At the DFT (r2SCAN) level, Cd₄KRbCs₂P₄ (C2/m) shows a lattice constant a of 23.19 Å, a lattice constant b of 4.422 Å, a lattice constant c of 7.660 Å, a density of 4.316 g/cm³, a mean distance to the nearest neighbour of 2.940 Å and a β of the conventional cell of 109.2 °.
According to HSEsol, Sn₂Pb₅S₇ (C2/m) (2 GPa) has a calculated smallest direct gap of 0.203 eV and a median energy of the optical transitions of 2.844 eV.
According to hybrid DFT (HSE06), Ni₃IrTi₄ (R3̄m) (+0.8% (0001) biaxial strain) has a calculated band gap of 0.0 eV.
According to WC, Cu₃Pd₅ (P4/mmm) (+0.75% [100]/[001] shear strain) has a density of states within about 0.2 eV of the Fermi level of 1.147 states/eV per atom.
According to DFT (PBEsol), AlCd₂NaTe₄ (I4̄2m) has a volume of 34 Å³ per atom.
At the WC level, Ni2MnGa (Fm-3m) shows a density of states within about 0.2 eV of the Fermi level of 0.684 states/eV per atom, a mean Fermi velocity of 4.122 10⁵ m/s, a spin polarisation near the Fermi level of -30.77 % and a largest spin moment on one atom of 3.190 μB. As measured, it has an ordered moment of 3.05 μB (for Mn, 220 K, powder neutron diffraction).
At the rev-vdW-DF2 level, trigonal Se (P3₂21) (remark: doubtful: it relaxed to a cell whose proportions differ from the given one's by over 8%) shows a bulk modulus of 27 GPa. In the lab, Se (P3221) shows a bulk modulus of 9.1 GPa (hexagonal, 298 K).
At the DFT (r2SCAN) level, Zr2PdSi2 (Immm) shows a lattice constant a of 3.810 Å, a lattice constant b of 5.407 Å, a lattice constant c of 8.249 Å, a density of 6.743 g/cm³, a mean distance to the nearest neighbour of 2.557 Å and a shortest distance from Pd to its first shell of neighbours of 2.436 Å.
According to DFT (PBEsol), Co₅Ir₂ (R3̄m) (+2.25% biaxial (0001) strain at constant perpendicular cell length) has a net moment of 1.3 μB per atom.
According to hybrid DFT (HSE06), Mo₂CrC₂ (R3̄m) (lattice parameters set to VMo₂C₂ values) has a density of states within about 0.2 eV of the Fermi level of 0.342 states/eV per atom, a spin polarisation near the Fermi level of -8.75 % and a largest spin moment on one atom of 2.330 μB.
According to DFT (LDA), AuOsSc₂ (P4/mmm) has a volume of 17 Å³ per atom.
According to PBEsol+DMFT, PtCoTi₄ (P4/mmm) has a largest lasting moment of a d shell in the paramagnet of 0.348 μB, a largest instantaneous moment of a d shell of 1.647 μB and a mass enhancement of the quasiparticles of 1.349.
At the hybrid DFT (HSE06) level, Zn₃Be₃S₄Te₂ (P3m1) shows a lattice constant a of 3.821 Å, a lattice constant c of 18.75 Å, a density of 4.249 g/cm³, a mean distance to the nearest neighbour of 2.253 Å, a shortest distance from Zn to its first shell of neighbours of 2.340 Å and a longest distance from Zn to its first shell of neighbours of 2.638 Å.
According to PET-OMAD-S (machine-learned potential), Zn₂Mg₅Se₃Te₄ (R3m) (remark: without LO-TO splitting) has a top optical phonon of 297 cm⁻¹.
At the r2SCAN+D3(BJ) level, C₄H₁₂F₄O₂S₂Sn₂ (P1̄) (6 GPa) shows a lowest optical phonon at the zone centre (negative if imaginary) of 72.87 cm⁻¹.
According to hybrid DFT (HSE06), CoPt₂Fe₃Mn₂ (Pmm2) has a net moment of 2.5 μB per atom.
At the hybrid DFT (HSE06) level, CaPdMg6 (P4/mmm) (remark: doubtful: it includes the strain energy of another functional's geometry) shows an energy of formation of -0.1 eV per atom.
According to r2SCAN+D3(BJ), Au₃Rb₂CsSb₂ (R3̄m) has a hole mass (harmonic mean over directions) of 0.454 m_e and a median energy of the optical transitions of 3.211 eV.
According to MACE-MPA-0 (machine-learned potential), Al₄BaSe₇ (C2/c) (remark: without LO-TO splitting) has a top optical phonon of 397 cm⁻¹.
According to hybrid DFT (HSE06), Bi₂NiU (P4/nmm) (remark: not the ground state; doubtful: it includes the strain energy of another functional's geometry) has an energy of formation of -0.4 eV per atom.
According to r2SCAN+rVV10, CuO (P4/nmm) has a density of states within about 0.2 eV of the Fermi level of 0.447 states/eV per atom, a mean Fermi velocity of 5.269 10⁵ m/s and an energy relative to the Cmce structure of 60.43 meV/atom.
According to PBEsol+DMFT, CoFeTaTi (F4̄3m) (-3% biaxial (001) strain at constant perpendicular cell length) has a largest lasting moment of a d shell in the paramagnet of 0.480 μB, a largest instantaneous moment of a d shell of 1.700 μB and a mass enhancement of the quasiparticles of 1.585.
According to DFT (r2SCAN), VFeCoSi (P4222) has a net moment of 0.5 μB per atom. Experiment gives VFeCoSi (alloy, Fm-3m) a saturation moment per atom of 0.525 μB (film, 10 K, saturation magnetisation).
According to PET-OMAD-S (machine-learned potential), HgAg₂SiSe₄ (Pmn2₁) has a lowest optical phonon at the zone centre (negative if imaginary) of 16.49 cm⁻¹.